First-principles data

We ran PET-OMat-S (machine-learned potential) on HFeSe2 (Pnnm) (+1.6% biaxial strain in the (001) plane) and found that its volume is 14.4 Å3/atom.

We ran PBEsol on HgS (P6_3mc, no. 186) (+0.75% (0001) biaxial strain) (remark: without LO-TO splitting) and found that its top zone-centre optical mode is 281 cm^-1. In the lab, unstrained HgS (cinnabar, P3121) shows a highest zone-centre phonon of 347.6 cm⁻¹ (powder, Raman spectroscopy).

When Sn3S2Se (P-3m1) is calculated with PBE (remark: without LO-TO splitting), the top zone-centre optical mode is 218 cm^-1.

When Ru2Nb3N5 (R-3m, no. 166) is calculated with PBEsol (remark: doubtful: it includes the strain energy of another functional's geometry), the formation enthalpy is -0.74 eV/atom.

When ScCd3Ag4 (Im-3m, no. 229) is calculated with PET-MAD-S 1.6 (machine-learned potential), the volume is 19.0 Å3/atom.

When AgCu3O2 (Cmce, no. 64) is calculated with r2SCAN, the orientationally averaged effective hole mass (harmonic average) is 0.522 m₀.

We ran PBEsol on HfTiV2O8 (Pm) (-3% biaxial strain in the (001) plane) and found that its maximum first-shell Hf–neighbour separation r_max is 2.115 Å.

We ran PBE on Pb2TiRuO6 (Pmm2, no. 25) (biaxially strained by +1.6% in the (001) plane, cell otherwise fixed) and found that its average nearest-neighbor distance is 2.070 Å, its min. Pb–1NN distance is 2.549 Å and its maximum first-shell Pb–neighbour separation r_max is 3.171 Å.

We ran PET-OMAD-S (machine-learned potential) on Ga3AlPBi3 (Cm) and found that its incompressibility is 46 GPa.

When PbCd3Se4 (Cm, no. 8) is calculated with PET-OMat-S+D3(BJ) (machine-learned potential), the volume is 28.8 Å3/atom.

We ran PBEsol on Ga4TeSeS2 (Fmm2, no. 42) (-1.5% [001] uniaxial strain) and found that its calculated band gap is 0.00 eV.

We ran PBEsol on LiCrRu2 (Fm-3m, no. 225) and found that its elastic stiffness constant C44 is 91.31 GPa, its Poisson's ratio (Voigt–Reuss–Hill average) is 0.336, its longitudinal wave speed cL in a polycrystal is 6.199 km/s, its speed of sound (shear waves, polycrystal) is 3.083 km/s and its Debye temperature derived from elastic moduli is 449.5 K.

We ran RPBE on an isolated sheet of CrTaTe4 and found that its near-Fermi-level density of states (DOS, window half-width ≈ 0.2 eV) is 0.280 states/eV per atom, its DOS spin polarization near EF is -38.00 % and its maximum local spin moment is 3.094 Bohr magnetons.

We ran revPBE on Ca3La3Sn2 (Pmmm, no. 47) (remark: doubtful: it includes the strain energy of another functional's geometry) and found that its formation enthalpy is -0.36 eV/atom.

When Ti2W2Cu (Cm) is calculated with PBEsol, the formation enthalpy is 0.10 eV/atom.

We ran Stillinger-Weber (force field) on Cd2HgZnTe4 (P3m1, no. 156) and found that its Voigt–Reuss–Hill shear modulus is 18.57 GPa, its Hill-averaged Young's modulus is 49.06 GPa, its elastic stiffness constant C11 is 75.14 GPa, its elastic stiffness constant C12 is 34.79 GPa, its elastic stiffness constant C13 is 30.14 GPa and its elastic stiffness constant C33 is 71.33 GPa.

When HfW2Mo3N6 (P-3m1) is calculated with PET-OMAD-S (machine-learned potential), the Voigt–Reuss–Hill shear modulus is 198.3 GPa, the Hill-averaged Young's modulus is 496.8 GPa, the elastic stiffness constant C11 is 521.1 GPa, the elastic stiffness constant C12 is 213.2 GPa, the elastic stiffness constant C13 is 223.7 GPa and the elastic stiffness constant C33 is 669.7 GPa.

We ran SevenNet-l3i5 (machine-learned potential) on Ga2InAl2N5 (R3m, no. 160) (+1% (0001) biaxial strain) and found that its strain energy is 2.975 meV/atom and its mean in-plane normal stress in the tension-positive convention is 4.742 GPa.

We ran PBE+U on Tb5Gd3Ni2Ag2 (F-43m, no. 216) and found that its volume is 25.3 Å3/atom.

When LiBiTi2O6 (R3, no. 146) (-1% (0001) biaxial strain) is calculated with PBEsol, the calculated band gap is 2.65 eV.

We ran PBE on Ga4N3As (Pmm2, no. 25) (sheared by +1.5% between the [010] and [100] axes) and found that its near-Fermi-level density of states (DOS, window half-width ≈ 0.2 eV) is 0.087 states/eV per atom, its strain energy is 0.504 meV/atom and its shear component of the stress tensor is 0.757 GPa.

When fcc Ni is calculated with SevenNet-0 (machine-learned potential), the incompressibility is 225 GPa. As measured, it has a bulk modulus of 176 GPa (fcc, commercial purity).

When WC (P6_3mc, no. 186) (+3.6% (0001) biaxial strain) is calculated with MACE-MPA-0 (machine-learned potential), the volume is 12.5 Å3/atom. In experiments on unstrained WC (P-6m2), the volume is 10.32 Å³/atom (diffraction).

We ran PET-OMat-S (machine-learned potential) on InSc2N3 (Immm) and found that its Voigt–Reuss–Hill shear modulus is 115.1 GPa and its Hill-averaged Young's modulus is 284.4 GPa.